Simulation summary

CHGNet 0.3.0 (machine-learned potential) gives YTaO4 (yttrium tantalum oxide) (P2_1) (biaxial ε∥ = +1%, (010) plane) a V/N of 12.5 Å³ per atom. Experimentally, unstrained YTaO4 (P2/c) has a volume of 12.25 Å³/atom (diffraction).

PET-OMAD-S (machine-learned potential) gives TaNbN2 (P-6m2) (-2% biaxial strain in the (0001) plane) a V/N of 10.2 Å³ per atom.

PBEsol gives NbSiC2 (R3m) a V/N of 12.1 Å³ per atom.

PBE gives ordered Hf0.6Zr0.4N (R-3m) (biaxial ε∥ = -0.5%, (0001) plane) a V/N of 11.8 Å³ per atom.

PBEsol gives Hg5S3SeTe (Imm2) a V/N of 27.9 Å³ per atom.

PBEsol predicts that Zn3MgS3Te (P3m1) (uniaxial [11-20] strain of -1.5%) has a V/N of 22.0 Å³ per atom.

MACE-MPA-0 (machine-learned potential) predicts that NiCu9 (P-6m2) (-2% uniaxial strain along [11-20]) has a V/N of 11.8 Å³ per atom.

optB88-vdW gives delafossite CuAlO2 (R-3m) a V/N of 10.2 Å³ per atom. In experiments on CuAlO2 (R-3m), the volume is 10.04 Å³/atom (diffraction).

PBEsol predicts that CdHgZnTe3 (P3m1) has a V/N of 32.0 Å³ per atom.

PBE predicts that rock-salt VN (Fm-3m) has a V/N of 8.8 Å³ per atom. Measurements on it find a volume of 8.77 Å³/atom (diffraction).

LDA gives ordered Sc0.5Ga0.5N (P-4m2) (uniaxial [100] strain of +4.5%) a V/N of 12.7 Å³ per atom.

PBE+D3(BJ) predicts that ordered AlSe0.5S0.5 (P3m1) (biaxial ε∥ = +4.5%, (0001) plane) has a V/N of 24.4 Å³ per atom.

PET-OMat-S (machine-learned potential) gives In4NPAs2 (Pm) (ordering with Pm symmetry, 46% of pairs unlike) a V/N of 25.0 Å³ per atom.

revPBE+D3(BJ) gives ordered Ge0.5Si0.5O2 (Cmmm) (uniaxial [100] strain of -1%) a V/N of 8.6 Å³ per atom.

PBEsol gives SnO2 (tin oxide) (P3_121) a V/N of 16.5 Å³ per atom. As measured, SnO2 (P42/mnm) has a volume of 11.97 Å³/atom (diffraction).

LDA gives BaCuHfO4 (barium copper hafnium oxide) (I4mm) (at p = 8 GPa) a V/N of 12.2 Å³ per atom.

MACE-MPA-0 (machine-learned potential) predicts that Ga2AlBN4 (P3m1) (at 4 GPa) has a V/N of 9.8 Å³ per atom.

PBEsol gives La4Zr3O12 (lanthanum zirconium oxide) (R-3) a V/N of 13.5 Å³ per atom.

r2SCAN predicts that TaC (tantalum carbide) (P6_3mc) has a V/N of 13.9 Å³ per atom. As measured, TaC (Fm-3m) has a volume of 11.04 Å³/atom (diffraction).

PBE+D3(BJ) gives MgCaCl4 (magnesium calcium chloride) (P2/m) a V/N of 24.8 Å³ per atom.

MACE-MPA-0 (machine-learned potential) gives SbFeNi2O6 (R3) a V/N of 10.7 Å³ per atom.

SevenNet-0 (machine-learned potential) gives InAlS3 (indium aluminum sulfide) (R3c) (biaxial ε∥ = -2%, (0001) plane) a V/N of 19.4 Å³ per atom.

PBE predicts that PbSn2SeTe2 (P-3m1) has a V/N of 31.9 Å³ per atom.

r2SCAN predicts that CuOsCa2O6 (copper osmium calcium oxide) (Fm-3m) (remark: doubtful) has a V/N of 11.6 Å³ per atom.